First-principles data

Formula & Space group & Case & Functional & Calculated VBM–CBM gap [eV] & experiment \\
\hline
K$_{2}$MgSe$_{4}$Zr & P2/m & - & GW (G0W0@r²SCAN) & 2.08 & - \\
MgSc$_{2}$SiSn & Pmc2$_{1}$ & - & hybrid DFT (HSE06) & 0.00 & - \\
BTi (1 0 0) surface & Cmcm & 9.8 Å film & HSEsol & 0.00 & bulk BTi (Pnma): band gap = 0 eV (a metal, no gap) \\
As$_{2}$SSc$_{3}$ (10$\bar{1}$0) surface & P$\bar{3}$m1 & 6.5 Å film & optPBE-vdW & 0.00 & - \\
Pb4SnS5 & C2/m & (100) surface, 12.0 Å film & WC & 0.94 & bulk Pb0.8Sn0.2S (alloy, Pnma): band gap = 1.22 eV (295 K, diffuse reflectance) \\
GaAlAsSb & Pmm2 & (100) surface, 10.5 Å film & HISS & 1.17 & - \\
LaNi$_{3}$Zn$_{2}$ & - & (110) thin film, about 12 Å thick (on the ordered crystal's own axes), with Cu for the outermost Ni & DFT (r2SCAN) & 0.00 & - \\
AgO$_{3}$Ta & P4/mbm & - & DFT (PBEsol) & 1.43 & - \\